At the PET-MAD-S 1.6 (machine-learned potential) level, GeMo3Si5 in C2 (remark: without LO-TO splitting) shows a highest Γ-point phonon frequency of 402 cm⁻¹.

At the DFT-LDA level, Ba2CaCu2Tl2O8 in I4/mmm (at 16 GPa) shows a theoretical Eg of 0.00 eV.

At the PET-OMat-S (machine-learned potential) level, Sc3Fe2Au intermetallic in P4/mmm shows a VRH shear modulus G of 36.22 GPa, an aggregate Young's modulus Y (VRH) of 97.23 GPa, an elastic stiffness coefficient c11 of 163.9 GPa, an elastic stiffness coefficient c12 of 61.93 GPa, an elastic stiffness coefficient c13 of 84.12 GPa and an elastic stiffness coefficient c33 of 135.7 GPa.

According to PET-OMat-S (machine-learned potential), YSn3 in P4/mmm has a volume per atom of 26.4 Å3/atom.

At the r2SCAN meta-GGA level, In7Te10 (indium telluride) in R32 shows an effective mass of electrons of 0.19 m_e.

At the MACE-MPA-0 (machine-learned potential) level, ZnGaAlO4 (zinc gallium aluminum oxide) in I-4 shows a volume per atom of 12.9 Å3/atom.

According to GGA-PBEsol, TaNbO5 (tantalum niobium oxide) in Cm has a volume per atom of 17.6 Å3/atom.

According to PET-MAD-S 1.6+D3(BJ) (machine-learned potential), CsLaCdSe3 (cesium lanthanum cadmium selenide) in Cmcm has a lowest Γ-point phonon frequency excluding acoustic modes (imaginary reported as negative) of 31.94 cm⁻¹.

According to r2SCAN meta-GGA, UPt2Si2 (uranium platinum silicide) in I4/mmm (remark: doubtful: it includes the strain energy of another functional's geometry) has an enthalpy of formation of -0.85 eV per atom.

At the r2SCAN meta-GGA level, tetrataenite (FeNi) (+0.75% uniaxial deformation along [110]) (remark: without LO-TO splitting) shows a highest Γ-point phonon frequency of 306 cm⁻¹.

At the r2SCAN+rVV10 level, HfSnPtS6 (hafnium tin platinum sulfide) in P-31c shows an enthalpy of formation of -0.93 eV per atom.

According to PET-OMat-S (machine-learned potential), NbPt6Ga in P4/mmm has a bulk modulus K of 218 GPa.

According to MGGAC, ScAu6Zn intermetallic in P4/mmm has a density of electronic states g(E) within roughly 0.2 eV on either side of the Fermi level of 0.395 states/eV per atom.

According to GGA-PBEsol, ZnTe (zinc telluride) (shear strain of +1.12% between the [110] and [001] directions) has a hole conductivity effective mass (directional harmonic mean) of 0.184 m_e, an energy relative to the unstrained structure of 0.349 meV/atom and a tangential stress of 0.358 GPa. In the lab, unstrained ZnTe (zincblende, F-43m) shows a hole mass of 0.65 m_e (300 K).

At the GGA-PBEsol level, GdCr2Ge2 in I4/mmm shows a polycrystalline longitudinal sound velocity of 4.403 km s⁻¹, a speed of sound (shear waves, polycrystal) of 2.117 km s⁻¹ and a ΘD (elastic) of 276.1 K.

At the HSE06 hybrid DFT level, PbZnSTe in R3m (at 0.5 GPa) shows a theoretical smallest valence-to-conduction band gap at the same k-point of 1.175 eV.

According to GGA-PBEsol, monoclinic O2Zr has a volume per atom of 11.6 Å3/atom. As measured, it has a volume of 11.72 Å³/atom (diffraction).

At the MACE-MPA-0 (machine-learned potential) level, RhCu4Al5 intermetallic in C2/m shows a volume per atom of 14.2 Å3/atom.

According to DFT-LDA, MoC in P63/mmc (remark: doubtful: it includes the strain energy of another functional's geometry) has an enthalpy of formation of -0.10 eV per atom. Measurements on MoC (phase not stated) find a formation enthalpy of -28.5 kJ/mol (298.15 K).

At the MACE-MPA-0 (machine-learned potential) level, MoWGe4 in Cmmm (at 12 GPa) shows a volume per atom of 14.6 Å3/atom.

According to LAK, AuCs5O2Se in P4/mmm has a volume per atom of 38.7 Å3/atom.

At the r2SCAN meta-GGA level, Al4As3Sb in R3m shows a crystallographic density Dx of 3.857 g/cm^3, a nearest-neighbor distance averaged over all atoms of 2.481 Å, a cell length a of 4.102 Å, a cell parameter along the c axis of 40.28 Å and an average Al-site bond length (4 nearest neighbors) of 2.515 Å.

At the r2SCAN meta-GGA level, CdZnTe2 in P-4m2 (+1% uniaxial strain along [110]) shows a theoretical Eg of 1.32 eV.

At the GGA-PBEsol level, Cr3Fe5 intermetallic in Cmmm (remark: doubtful) shows a density of electronic states g(E) within roughly 0.2 eV on either side of the Fermi level of 1.089 states/eV per atom, a spin polarization near EF of -18.93 %, a highest spin moment of any atom of 0.960 Bohr magnetons, a magnetocrystalline anisotropy energy (positive for an easy axis) of 0.024 meV/atom, a magnetocrystalline anisotropy energy density (positive for an easy axis) of 0.361 MJ/m³ and an orbital moment of the most magnetic element of 0.029 Bohr magnetons.